According to r2SCAN, hexagonal LiAg2Sb [P63/mmc] has a volume of 19.8 Å³/atom.

At the rev-vdW-DF2 level, orthorhombic CaZr2O2N2 [Pnma] shows a volume of 12.8 Å³/atom.

At the r2SCAN+U level, orthorhombic copper chromate [Cmcm] shows a volume of 11.8 Å³/atom.

According to r2SCAN+rVV10, Mo16S31 [R3m] has a volume of 18.2 Å³/atom.

According to r2SCAN, hexagonal HfMoB4 [P6/mmm] has a volume of 9.3 Å³/atom.

At the r2SCAN level, ScMnPd2 [P4/mmm] shows a volume of 16.1 Å³/atom.

According to r2SCAN+rVV10, Sc2SnTe [R-3m] has a volume of 25.4 Å³/atom.

According to r2SCAN, TaW2B [Cmcm] has a volume of 13.6 Å³/atom.

At the r2SCAN level, tetragonal CoPt [I41/amd] shows a volume of 13.4 Å³/atom. Experimentally, CoPt (P4/mmm) has a volume of 13.34 Å³/atom (diffraction).

According to r2SCAN, bixbyite-type Zr2ON2 [Ibca] has a volume of 13.0 Å³/atom.

According to r2SCAN, monoclinic Li2TiO2 [P21/m] has a volume of 8.7 Å³/atom.

At the r2SCAN level, LaCuO2 [P63/mmc] shows a volume of 18.1 Å³/atom. Experimentally, LaCuO2 (R-3m) has a volume of 18.10 Å³/atom (diffraction).

At the r2SCAN+rVV10 level, rhombohedral Na2Ca3Br6Cl2 [R-3m] shows a volume of 31.6 Å³/atom.

At the r2SCAN+rVV10 level, orthorhombic diindium triselenide [Cmc21] shows a volume of 26.1 Å³/atom. Experiment gives In2Se3 (R-3m) a volume of 27.85 Å³/atom (diffraction).

According to r2SCAN, tetragonal Pt2Cu5Be5 [P4/nmm] has a volume of 10.5 Å³/atom.

According to r2SCAN, KSbS2 [C2/c] has a volume of 29.9 Å³/atom.

According to r2SCAN, orthorhombic Ba2Re2O9 [Pnma] has a volume of 16.8 Å³/atom.

According to r2SCAN, tetragonal SrLa2Be2P4ON10 [P4bm] has a volume of 11.6 Å³/atom.

According to PBEsol, tetragonal Mo2ReSi [P42/mmc] has a volume of 14.2 Å³/atom.

At the PBEsol level, KCu4Te2S [P4/mmm] shows a volume of 20.3 Å³/atom.

According to r2SCAN, orthorhombic Na2TaNbO4 [Pmma] has a volume of 10.9 Å³/atom.

According to HSE06, indium(III) nitride has a volume of 15.4 Å³/atom. When it is measured, the volume is 15.39 Å³/atom (diffraction).

At the r2SCAN level, monoclinic Cs2In2O3 [P21/c] shows a volume of 22.1 Å³/atom.

At the r2SCAN level, orthorhombic Ti3Be4Si4 [Immm] shows a volume of 12.2 Å³/atom.